Computed values

We ran LDA on arsenic triiodide (R3̄) and found that its volume is 34.2 Å³ per atom. In the lab, it shows a volume of 40.19 Å³/atom (diffraction).